Calculated properties

With LC-ωPBE, we obtain for Mn_Mo in orthorhombic MoPO₄ (space group Cmcm) (1 in every 8 substituted) (remark: not the ground state; doubtful: the cell isn't fully relaxed) a theoretical width of the largest electronic gap close to EF of 3.618 eV, a theoretical highest occupied to lowest unoccupied eigenvalue gap of 0.000 eV, a net spin magnetisation per cell of 25 Bohr magnetons and a largest on-site spin moment of 4.367 Bohr magnetons.
With r²SCAN, we obtain for Au_Cu in tetragonal CuBS₂ (space group I4̄2d) (1 in every 8 substituted) an a of 5.037 Å, a unit-cell parameter c of 9.025 Å, a doped-site bond distance d_avg, averaged over the 4 nearest neighbours of 2.395 Å and a volume change per atom of 1.870 %.
With LAK, we obtain for neutral V_Ga (site 1 of 5) in trigonal Ga₅AlP₅As (space group P3m1) (relative to the pure elements, supercell of 48 atoms) (remark: doubtful: it includes the strain energy of another functional's geometry) a defect formation enthalpy ΔHf of 4.79 eV.
Calculations on trigonal MnCoGe (space group P31m) with HSE06 yield a D(E) averaged from about 0.4 eV below to about 0.4 eV above EF of 0.153 states/eV per atom, an electron spin polarization in an energy window around EF of 67.00 % and a largest on-site spin moment of 3.831 Bohr magnetons. As measured, MnCoGe (hexagonal Ni2In-type, P63/mmc) has an ordered moment of 2.4 μB (for Mn, NMR).